Calculated properties

half-Heusler lithium zinc nitride, on the r2SCAN structure by PBEsol-1/2 => calculated energy band gap 2.64 eV [experimental value: band gap = 1.98 eV (photoacoustic spectroscopy)]
Tl2Te3 (Cc), on the r2SCAN+rVV10 structure by PBEsol-1/2 => calculated energy band gap 0.46 eV [experimental value: Tl2Te3 (C2/c): band gap = 0.7 eV]
yttrium monoaluminate (YAlO3) (Pnma, orthorhombic) by rVV10 => calculated energy band gap 5.57 eV
CsCl-type caesium iodide (Pm-3m, cubic) by HSE06, corrected for spin-orbit coupling => calculated energy band gap 4.46 eV [experimental value: band gap = 6.3 eV (B2 (CsCl-type))]
MnGeP2 (I-42d), on the r2SCAN structure by CAM-B3LYP => calculated energy band gap 4.48 eV
Cs2 Hg1 Se8 Sn3 (P2_12_12_1, orthorhombic) by HSE06+D3 => calculated energy band gap 1.85 eV [experimental value: band gap = 1.96 eV (orthorhombic)]
Cl5 Pb2 Rb1 (P2_1/c, monoclinic), on the r2SCAN+rVV10 structure by G0W0@PBE => calculated energy band gap 5.33 eV [experimental value: band gap = 4.83 eV (monoclinic)]
Sr2CdGe2OS6 (P-421m), on the r2SCAN structure by CAM-B3LYP => calculated energy band gap 6.43 eV [experimental value: band gap = 3.62 eV (tetragonal)]
α-nickel sulphide by rVV10 => calculated energy band gap 0.00 eV [experimental value: band gap = 0.15 eV (hexagonal NiAs-type, low-temperature phase, single crystal, optical reflectivity)]
chalcopyrite silver aluminum disulfide (I-42d, tetragonal), on the r2SCAN structure by B3LYP => calculated energy band gap 3.52 eV [experimental value: band gap = 3.19 eV (the energy of the direct band-edge exciton, at 300 K, by thermoreflectance spectroscopy, on a single crystal)]
S4 Sc2 Zn1 (Fd-3m, cubic), on the r2SCAN structure by DD-RSH-CAM with spin-orbit coupling => calculated energy band gap 2.00 eV [experimental value: band gap = 2.07 eV (powder, diffuse reflectance)]
Mn15 Si26 (I-42d, tetragonal), on the r2SCAN structure by HISS => calculated energy band gap 0.00 eV [experimental value: band gap = 0.7 eV (single crystal, thermal gap, extrapolated to 0 K, corrected for MnSi precipitates, resistivity vs temperature)]
langasite-type calcium tantalum gallium silicate by r2SCAN+D3 => calculated energy band gap 4.80 eV
Na2Ga2GeS6 (Fdd2) by HSE06+D3 => calculated energy band gap 4.01 eV [experimental value: band gap = 3.1 eV]
Ba2YInTe5 (Cmc21), on the r2SCAN+rVV10 structure by B3LYP => calculated energy band gap 1.73 eV [experimental value: band gap = 1.36 eV (powder, diffuse reflectance)]
zinc-blende copper monochloride by hybrid DFT (HSE06) => calculated energy band gap 2.35 eV [experimental value: band gap = 3.3 eV]
cesium vanadium trioxide (CsVO3) (Pbcm, orthorhombic) by DFT-PBEsol => calculated energy band gap 3.10 eV [experimental value: band gap = 3.1 eV (powder, 295 K, diffuse reflectance)]
Br9 Rb3 Sb2 (P-3m1, trigonal), on the r2SCAN+rVV10 structure by r2SCANh => calculated energy band gap 2.42 eV [experimental value: optical gap = 2.48 eV]
B1 lutetium(III) nitride by hybrid DFT (HSE06) => calculated energy band gap 0.91 eV [experimental value: band gap = 1.6 eV (rock-salt)]
cubic zirconium tungstate (P2_13, cubic), on the r2SCAN structure by PBE0 => calculated energy band gap 5.96 eV [experimental value: band gap = 4.0 eV (powder)]
xenotime thulium(III) phosphate by HSE06+D3 (remark: 4f levels left out) => calculated energy band gap 8.30 eV
Ba9SrTi10O30 (P4) by HSEsol => calculated energy band gap 3.34 eV
antifluorite Mg2Sn (Fm-3m) by DFT-PBEsol => calculated energy band gap 0.00 eV [experimental value: band gap = 0.21 eV (antifluorite, 298 K)]
rhombohedral potassium iodate (R3m, rhombohedral) by HSEsol => calculated energy band gap 3.66 eV [experimental value: KIO3 (P1): optical gap = 4.02 eV (single crystal, 298 K, optical absorption edge)]
BeAlSiO4(OH) (P21/c) by HSEsol => calculated energy band gap 7.53 eV
rubidium iron molybdate (RbFeMo2O8) (P-3m1, trigonal) by r2SCAN0 => calculated energy band gap 5.32 eV
rubidium hexafluorozirconate (Rb2ZrF6) (P-3m1, trigonal) by HSEsol => calculated energy band gap 9.28 eV
yttrium vanadate (YVO4) (I4_1/amd, tetragonal), on the r2SCAN structure by r2SCANh => calculated energy band gap 4.20 eV [experimental value: band gap = 3.8 eV]
zinc-blende AlAs (F-43m), on the r2SCAN structure by DD-RSH-CAM with spin-orbit coupling => calculated energy band gap 2.15 eV [experimental value: band gap = 2.15 eV (300 K)]
K3 Na1 Se8 Sn3 (P4/nbm, tetragonal), on the r2SCAN+rVV10 structure by r2SCAN with spin-orbit coupling => calculated energy band gap 1.79 eV [experimental value: K3 Na1 Se8 Sn3 (tetragonal): band gap = 2.2 eV]
Heusler alloy Ru2TiGe by SCAN => calculated energy band gap 0.16 eV
Zn2MoO4(TeO3) (P21), on the r2SCAN structure by G0W0@r2SCAN, plus r2SCAN's shift by spin-orbit coupling => calculated energy band gap 5.77 eV